Calculations on baddeleyite-type TiO2 with r2SCAN meta-GGA yield a ⟨q_Bader⟩(Ti) of 2.34 e and a ⟨q_Bader⟩(O) of -1.17 e. In experiments on Sc2O3 (Ia-3), the shear modulus is 90.5 GPa (on a polycrystal), the Young's modulus is 227.6 GPa (sonic resonance), the Poisson's ratio is 0.288 (polycrystal, 99.8% dense, ultrasonic pulse-echo), the density is 3.86 g/cm³ (calculated theoretical (pore-free) density) and the bulk modulus is 189 GPa (powder, equation of state). With r2SCAN meta-GGA, we obtain for Gd2S3-type Sc2O3 in Pnma, orthorhombic a modulus of rigidity of 81.7 GPa, a Young's modulus of 213 GPa, a ν of 0.30, a volumetric mass density of 4.44 g/cm3, a bulk modulus B of 175 GPa and an elastic anisotropy (universal index) of 1.0. With r2SCAN meta-GGA, we obtain for trigonal NbWMo in P3m1, trigonal an unscreened plasma frequency of 7.63 eV, a r.m.s. Fermi speed of 9.12 ×10⁵ m/s, a ρ0 × λ of 7.98 ×10⁻¹⁶ Ω m², an ωp,min of 7.54 eV, a highest plasma frequency ωp in any direction of 7.80 eV and a product of bulk resistivity and mean free path (ρ0λ) along the optimal axis of 7.70 ×10⁻¹⁶ Ω m². Calculations on rhombohedral Na6GaF12 in R-3, rhombohedral with r2SCAN meta-GGA yield a splitting between the top valence band and the next same-spin band of 0.00 eV and an absolute VBM↑–VBM↓ separation of 0.02 eV.